compound  space group  theory  volume [Å³ per atom]  experimental value
LaTh3S4  Cmmm  r2SCAN meta-GGA  23.9  -
O6PdSr2U  C2/m  r2SCAN meta-GGA  15.2  -
PbIn2S4  Pnma  r2SCAN meta-GGA  22.6  volume = 22.13 Å³/atom (diffraction)
AuCu3  P63/mmc  r2SCAN meta-GGA  13.0  AuCu3 (Pm-3m): volume = 13.08 Å³/atom (diffraction)